First-principles data

Ta3Fe2Si3 (Cmcm) by GGA-PBE => V/N 13.9 A^3/atom
tetragonal UNF (P4/nmm, No. 129) by r²SCAN => V/N 14.7 A^3/atom
cubic Cs2UHfTe6 (Fm-3m, No. 225) by r²SCAN+rVV10 => V/N 38.2 A^3/atom
orthorhombic W2MnB6 (Cmcm, No. 63) by GGA-PBE => V/N 9.1 A^3/atom
tetragonal Cs2K2Ni3F10 (I4/mmm, No. 139) by r²SCAN+U => V/N 15.2 A^3/atom
orthorhombic MnFeS2 (Pmc21, No. 26) by r²SCAN => V/N 20.2 A^3/atom
tetragonal YIr2Si2 (I4/mmm, No. 139) by r²SCAN => V/N 16.4 A^3/atom [measured: YIr2Si2 (P4/nmm): volume = 16.12 Å³/atom (293 K, diffraction)]
orthorhombic copper aluminium disulphide (CuAlS2) (Pnma, No. 62) by GGA-PBE => V/N 21.9 A^3/atom [measured: CuAlS2 (I-42d): volume = 18.57 Å³/atom (diffraction)]